DFT results

HISS run on SnAg2Se3 (Fdd2), substitutional Na on the Ag site (Na_Ag) (site 1 of 3), 1 out of 8 (remark: doubtful) finished: calculated maximum gap around the Fermi energy = 0.853 eV; vs expt.: undoped SnAg2Se3 (phase not stated): band gap = 0.81 eV (293 K, photoelectric measurements)
HSE run on Sn2SrSe3 (P-3m1), substitutional As on the Se site (As_Se) (next to 6 Sn), 1 out of 12 (remark: doubtful) finished: calculated maximum gap around the Fermi energy = 0.471 eV, total spin magnetic moment of the cell = 0.000 Bohr magnetons, max. atomic spin moment m_s = 0.000 Bohr magnetons
B1WC run on LiOH (anhydrous lithium hydroxide) (P4/nmm) finished: calculated maximum gap around the Fermi energy = 5.910 eV, calculated HOMO-LUMO gap = 5.910 eV
HSE run on Al3InP2As2 (P3m1), neutral As vacancy defect (Vac_As) (next to 3 Al and 1 In), 72-atom supercell finished: calculated maximum gap around the Fermi energy = 0.805 eV, max. atomic spin moment m_s = 0.204 Bohr magnetons
LDA run on Ge3PO4F3 (P1), substitutional S on the O site (S_O) (site 3 of 4), x_S = 6.25% finished: calculated maximum gap around the Fermi energy = 3.509 eV, calculated HOMO-LUMO gap = 3.509 eV
r²SCAN run on Zn5HgTe6 (P-4m2), substitutional Br on the Te site (Br_Te) (site 2 of 3), 1 out of 12 finished: calculated maximum gap around the Fermi energy = 0.827 eV, calculated HOMO-LUMO gap = 0.000 eV
AM05 run on ilmenite-type LiNbO3 (R-3), V substituting for Nb, 1 in 8 finished: calculated maximum gap around the Fermi energy = 3.334 eV, calculated HOMO-LUMO gap = 3.334 eV; vs expt.: undoped LiNbO3 (ferroelectric, congruent, R3c): optical gap = 3.94 eV (UV-VIS absorption)
LDA run on ZnMgSe2 (P1), substitutional Ga on the Zn site (Ga_Zn) (site 2 of 3), 1 out of 6 finished: calculated maximum gap around the Fermi energy = 1.129 eV, calculated HOMO-LUMO gap = 0.000 eV
HSEsol run on Ba2AlNbO6 (barium aluminum niobate) (Fm-3m), substitutional Bi on the Nb site (Bi_Nb), 1 out of 4 finished: calculated maximum gap around the Fermi energy = 3.632 eV, calculated HOMO-LUMO gap = 3.632 eV
HSE06+D3(BJ) run on CdI2-type SiS2 (P-3m1), Zn substituting for Si, 1 in 9 finished: calculated maximum gap around the Fermi energy = 1.643 eV, calculated HOMO-LUMO gap = 0.000 eV
r²SCAN run on ZnHgMg2S4 (P3m1), substitutional Tl on the Hg site (Tl_Hg), 1 out of 4 (remark: doubtful: the moment doesn't fit the electron count, so bands are partly filled on this k-mesh) finished: calculated maximum gap around the Fermi energy = 0.764 eV, calculated HOMO-LUMO gap = 0.000 eV
DD-RSH-CAM run on Zn3HgCd2S6 (P3m1) finished: calculated maximum gap around the Fermi energy = 2.354 eV, calculated HOMO-LUMO gap = 2.354 eV